According to mBJ, Y2Mo4O15 in P21/c (with r2SCAN cell and atomic positions) has a theoretical band gap of 3.97 eV. When it is measured, the optical gap is 3.5 eV (roughly, from a Tauc plot for an indirect gap, at an unstated temperature, by diffuse reflectance, on a powder).